DFT (PBE) run on ordered Hf0.5Zr0.5O2 (Pc), (001) biaxial strain, ε_∥ = -2.4%, ε_⊥ = 0 (remark: doubtful) finished: effective mass of electrons = 1.82 m_e
PET-OMat-S (machine-learned potential) run on NiPtCuAl (F-43m) finished: single-crystal elastic constant C11 = 154.3 GPa, single-crystal elastic constant C12 = 183.1 GPa, single-crystal elastic constant C44 = 95.17 GPa
AM05+SOC run on cubic perovskite lead metastannate finished: theoretical band gap E_g = 1.37 eV; vs experiment: PbSnO3 (Fd-3m): band gap 2.8 eV (powder, UV-vis diffuse reflectance)
DFT-LDA run on Sr3Hf2RuO9 (P4/mmm), at the lattice parameters of Sr3Ti2RuO9 finished: theoretical band gap E_g = 0.00 eV
r2SCAN meta-GGA run on Mg2HfZrO6 (P4/mmm) finished: effective mass of electrons = 0.30 m_e
DFT (PBEsol) run on HfZr2TiN4 (Pmm2) finished: formation enthalpy = -1.87 eV per atom
r2SCAN meta-GGA run on Pt2Si (Fm-3m) finished: K_0 = 230 GPa
DFT (PBEsol) run on ordered Si0.375Ge0.625 (Pm), (010) plane strained biaxially by -1% finished: theoretical band gap E_g = 0.15 eV
DFT (PBE) run on magnesium silicon nitride (R3m), (0001) biaxial strain, ε_∥ = +3%, ε_⊥ = 0 finished: theoretical E_g^dir = 1.097 eV; vs experiment: MgSiN2 (Pna21): smallest direct gap 6.35 eV (film, optical transmittance)
PET-MAD-S 1.6 (machine-learned potential) run on fluorite-type cobalt disilicide, strained +6.75% in shear between [110] and [001] finished: strain energy per atom = 15.41 meV per atom, shear stress τ = 6.037 GPa
Tersoff (force field) run on ordered Ge0.875Si0.125 (P3m1), uniaxial strain ε = -2.25% along [11-20] (remark: without LO-TO splitting) finished: maximum zone-center phonon frequency (no LO-TO splitting) = 436 cm-1
MACE-MPA-0 (machine-learned potential) run on Na2TaNbO6 (Pm) (remark: doubtful) finished: cell volume per atom = 12.9 Å3/atom